Formula  Space group  Method  Result  expt.
AgCs2SbCl6 double perovskite  Fm-3m  AM05  lattice constant a 10.689 Å  a = 10.664 Å (213 K, diffraction)
B1 GdN  -  BEEF-vdW  lattice constant a 5.013 Å  a = 4.998 Å (rocksalt)
Rh2Si  Pnma  HSE  lattice constant a 5.471 Å; lattice constant b 3.905 Å; lattice constant c 7.270 Å  a = 5.41, b = 3.93, c = 7.38 Å (X-ray diffraction, on the paper's own axes)
rock-salt CsH  Fm-3m  GGA-PBE  lattice constant a 6.433 Å  a = 6.38 Å (NaCl type (B1))